Calculated properties

| crystal | space group | system | theory | remark | mean atomic volume [A^3/atom] | observed |
|---|---|---|---|---|---|---|
| tetragonal HfIn₆Sc₄Ti | I4/mmm | - | DFT-r2SCAN | - | 21.6 | - |
| orthorhombic AsAuKRb | Ama2 | - | DFT-r2SCAN | - | 31.3 | - |
| wurtzite GeSi | - | (0001) plane strained biaxially by -1.2% | PET-OMat-S (machine-learned potential) | - | 21.5 | - |
| Mg2GeO4 | Imma | - | rigid-ion Morse (force field) | - | 10.5 | Mg2GeO4 (Fd-3m): volume = 10.01 Å³/atom (diffraction) |
| cubic Mn₂PtSn | F4̄3m | - | DFT-PBEsol | not the ground state | 14.5 | - |
| Sc2InGaO6 | P-3m1 | -1% uniaxial strain along [0001] | DFT-HSE06 | - | 12.1 | - |
| trigonal N₄Ti₃W | P3m1 | - | PET-OMat-S (machine-learned potential) | - | 12.2 | - |
| LiRh2Al | Fm-3m | - | DFT-r2SCAN | - | 12.6 | - |
| ScSi2TaO8 | I-4m2 | - | DFT-r2SCAN | - | 10.4 | - |
| rhombohedral C₂CrTi | R3m | - | DFT-PBEsol | - | 9.0 | - |
| tetragonal CuTa₈ | I4/mmm | - | DFT-PBEsol | - | 17.1 | - |
| monoclinic AgO₂Sr | C2/m | -1.2% uniaxial deformation along [001] | DFT (LDA) | - | 14.6 | - |
| orthorhombic Ba₆S₃Se₅Zr | Fmm2 | - | DFT (LDA) | - | 33.5 | - |
| hexagonal AuGa | P6̄m2 | - | DFT-PBEsol | - | 18.7 | AuGa (Pnma): volume = 17.14 Å³/atom (diffraction) |
| orthorhombic AgNiY₂ | Amm2 | - | DFT-r2SCAN | - | 22.4 | - |
| tetragonal CuFr₅O₂Te | P4/mmm | (110) plane strained biaxially by -3% | r2SCAN+D3(BJ)-ATM | - | 38.4 | - |